Simulation summary

In2GaAlSb4 (P3m1), -3.6% (11-20) biaxial strain by GGA-PBE => volume per atom 32 Å³/atom
GeZrTi2O8 (Cmm2) by GGA-PBEsol => volume per atom 11 Å³/atom
Hf2AgCd (P4mm), +1.5% (001) biaxial strain by PW91 => volume per atom 21 Å³/atom
CsCl-type FeAl, at a pressure of 2.5 GPa by GGA-PBEsol => volume per atom 11 Å³/atom; vs expt.: FeAl (Pm-3m) at ambient pressure: volume = 12.32 Å³/atom (diffraction)
Ga2AlPAs2 (I-4m2) by GGA-PBEsol => volume per atom 22 Å³/atom
CdIn2Se4 (I-42m), +2.4% (001) biaxial strain by MACE-MPA-0 (machine-learned potential) => volume per atom 31 Å³/atom
Sn2CGe (Pm), at a pressure of 3 GPa by PW91 => volume per atom 20 Å³/atom
rock-salt ZrN (Fm-3m) by AM05 => volume per atom 12 Å³/atom; vs expt.: volume = 11.99 Å³/atom (diffraction)
wurtzite CdSe (P63mc) by LAK => volume per atom 30 Å³/atom; vs expt.: volume = 28.05 Å³/atom (diffraction)
SnPbO2 (Cmc2_1) by vdW-DF-C09 => volume per atom 17 Å³/atom
InN by rSCAN => volume per atom 16 Å³/atom; vs expt.: volume = 15.39 Å³/atom (diffraction)
PbGeSSe (Pmc21), -0.5% biaxial strain in the (010) plane by PET-OMAD-S (machine-learned potential) => volume per atom 24 Å³/atom
K2TaBiO6 (P4/mmm) by PET-MAD-S 1.6 (machine-learned potential) => volume per atom 14 Å³/atom
TiSi2TaC4 (P3m1), +3% axial strain in the [0001] direction by MACE-MPA-0 (machine-learned potential) => volume per atom 12 Å³/atom
ScInO3 (Cm) by LDA => volume per atom 12 Å³/atom
Ga7AlP2As6 (R3), +1.2% (0001) biaxial strain by GGA-PBEsol => volume per atom 21 Å³/atom
Pb5Si6 (C2/c), at a pressure of 6 GPa by GGA-PBEsol => volume per atom 22 Å³/atom
W4S3Se2Te3 (Pm), +3% (001) biaxial strain by r2SCAN+rVV10 => volume per atom 24 Å³/atom
Fe3Co8Pd (P2/m), +2% (010) biaxial strain by EAM (force field) => volume per atom 12 Å³/atom
Sc3GaN (Pm-3m) by GGA-PBEsol => volume per atom 16 Å³/atom
GeBi2Sb2Te7 (P-3m1), -1.2% (0001) biaxial strain by LDA => volume per atom 30 Å³/atom
C2GeSi5 (Cm) by GFN1-xTB (tight binding) => volume per atom 16 Å³/atom
Y2Ga5N7 (R-3m) by PET-MAD-S 1.6 (machine-learned potential) => volume per atom 11 Å³/atom
Hf2ZrSiO8 (Pm) by SevenNet-l3i5 (machine-learned potential) => volume per atom 11 Å³/atom
Li6SbBi (R-3m) by PET-OMAD-S+D3(BJ) (machine-learned potential) => volume per atom 16 Å³/atom
rock-salt LiCl (Fm-3m) by GGA-PBE => volume per atom 17 Å³/atom; vs expt.: volume = 17.00 Å³/atom (diffraction)
In2GaN3 (Pm), -1.2% uniaxial strain along [010] by GFN1-xTB (tight binding) => volume per atom 16 Å³/atom
Zn2CdHgS4 (P-42m) by GGA-PBE => volume per atom 23 Å³/atom
InAlPAs (Pmm2), -0.5% uniaxial strain along [001] by GGA-PBEsol => volume per atom 24 Å³/atom
Ir2NiAgAl4 (Cmmm) by LDA => volume per atom 13 Å³/atom
β-GaAlO3 by MACE-MPA-0+D3(BJ) (machine-learned potential) => volume per atom 10 Å³/atom
WMoO6 (P4mm) by GGA-PBE => volume per atom 14 Å³/atom